* Hg4MgSTe4 (Imm2, No. 44): SOGGA computed band gap 0.0 eV
* WNi4 (I4/m): rMS-RPBEl density of states within about 0.4 eV of the Fermi level 1.017 states/eV per atom
* Nb (Fddd), at 6 GPa: WC density of states within about 0.2 eV of the Fermi level 1.062 states/eV per atom, mean Fermi velocity 5.860 10⁵ m/s
* C4CaN4PbS4 (C2, No. 5): DSH computed band gap 4.7 eV
* VCr2W3Pt6 (C2/m): PBEsol+DMFT largest lasting moment of a d shell in the paramagnet 1.870 μB, largest instantaneous moment of a d shell 2.688 μB, mass enhancement of the quasiparticles 2.376
* Na2NiPd2Se4 (Fmmm, No. 69): r2SCAN mean distance from Ni to its 4 nearest neighbours 2.316 Å
* AsI6Li2Tl (R-3, No. 148), -1% uniaxial strain along [0001]: evGW0@r2SCAN computed smallest direct gap 3.235 eV
* SrCdO2 (R-3m): r2SCAN elastic constant C33 174.8 GPa, elastic constant C44 46.35 GPa, Poisson's ratio (Hill average) 0.329, longitudinal speed of sound in a polycrystal 5.222 km/s, transverse speed of sound in a polycrystal 2.635 km/s, elastic Debye temperature 356.8 K
* GeLaPtY (Amm2, No. 38): PBEsol Poisson's ratio (Hill average) 0.333, longitudinal speed of sound in a polycrystal 3.854 km/s, transverse speed of sound in a polycrystal 1.929 km/s, elastic Debye temperature 224.0 K
* CuSSb (Pnma, No. 62): HISS computed band gap 1.0 eV
* Ca2NiO6Sb (Fm-3m, No. 225): HSE06 bulk modulus 178 GPa
* C4SiTa2W (P3m1, No. 156), +1.6% biaxial strain in the (0001) plane: MACE-MPA-0 (machine-learned potential) (remark: without LO-TO splitting) top optical phonon 579 cm⁻¹
* BiBr2LaO2 (P4mm, No. 99): PET-OMAD-S (machine-learned potential) (remark: doubtful: it relaxed to a cell whose proportions differ from the given one's by over 8%) bulk modulus 44 GPa
* Al2AsO8V (F-43m, No. 216): TASK mean electron mass 4.51 electron masses
* Cu2GeS3 (Cmc21): PET-MAD-S 1.6 (machine-learned potential) (remark: without LO-TO splitting) top optical phonon 396 cm⁻¹
* La2Se3 (R-3c): r2SCAN lowest optical phonon at the zone centre (negative if imaginary) 51.85 cm⁻¹, mean lattice thermal conductivity at 300 K 2.109 W/(m K), lattice thermal conductivity across the c axis at 300 K 2.024 W/(m K), lattice thermal conductivity along the c axis at 300 K 2.280 W/(m K), mean lattice thermal conductivity at 300 K with a single isotope of each element 2.123 W/(m K)
* Ga2O6SnZn (P-3m1, No. 164): HSE06+D3(BJ) computed smallest direct gap 1.263 eV
* IrPtRh2 (P2/m, No. 10): RPA@r2SCAN energy of mixing from IrRh and PtRh in the R-3m structure 32.74 meV/atom
* AgLiNaSb (P6_3mc, No. 186), -0.5% biaxial strain in the (0001) plane: PBEsol lowest optical phonon at the zone centre (negative if imaginary) 47.51 cm⁻¹
* orthorhombic MgN2Si (Pna2_1, No. 33): r2SCAN longest distance from Mg to its first shell of neighbours 2.123 Å
* Ni2Si2Zr (I4/mmm, No. 139): HSE06 volume 14 Å³ per atom [experiment: volume = 13.61 Å³/atom (diffraction)]
* rhombohedral BaO3Ti: PET-OMat-S (machine-learned potential) mean lattice thermal conductivity at 300 K 6.364 W/(m K), lattice thermal conductivity across the c axis at 300 K 6.584 W/(m K), lattice thermal conductivity along the c axis at 300 K 5.923 W/(m K), mean lattice thermal conductivity at 300 K with a single isotope of each element 6.386 W/(m K) [experiment: BaO3Ti (P4mm): thermal conductivity = 4.8 W/(m K) (250 K), thermal conductivity = 4.2 W/(m K) (single crystal, in the basal plane, 295 K, scanning thermal microscopy), thermal conductivity = 2.6 W/(m K) (single crystal, along c, 295 K, frequency-domain thermoreflectance)]
* TaW3 (P4/mmm, No. 123): HSE06 volume 16 Å³ per atom
* B6Ta2W (R-3m, No. 166): PBEsol computed band gap 0.0 eV